PBE0@PBE run on SnGe3SSe3 [Pm] finished: computed electronic band gap = 1.54 eV
DFT (PBEsol) run on Os₆Al₂C [P4/mmm] finished: computed electronic band gap = 0.00 eV
DFT (PBEsol) run on La₂ScAlO₆ [C2/m] finished: computed electronic band gap = 3.90 eV
rVV10 run on W2Mo2SeTe7 [Pm] finished: computed electronic band gap = 0.00 eV
DFT (PBEsol) run on Ni₄AlSi [P6̄m2] finished: computed electronic band gap = 0.00 eV
DFT (PBE) run on Ba3Cd2As4 [C2/m], -3.6% uniaxial strain along [010] finished: computed electronic band gap = 0.00 eV
HSE06 hybrid DFT run on Ba2ZrTiO6 [Fm-3m], at 15 GPa finished: computed electronic band gap = 3.95 eV; vs observed: Ba2ZrTiO6 (alloy, Pm-3m) at ambient pressure: band gap = 3.3 eV (diffuse reflectance)
HSE06 hybrid DFT run on Ti₂Si₂S₄TeSe₃, 2D slab finished: computed electronic band gap = 0.00 eV